{"formula": "hexagonal ScTaPt4Ga2", "sg": "P-6m2, hexagonal", "xc": "r2SCAN", "volume [Å³/atom]": 17}
{"formula": "monoclinic ditellurium iodide", "sg": "C2/m, monoclinic", "xc": "rev-vdW-DF2", "volume [Å³/atom]": 38, "observed": "Te2I (Pnma): volume 35.98 Å³/atom (diffraction)"}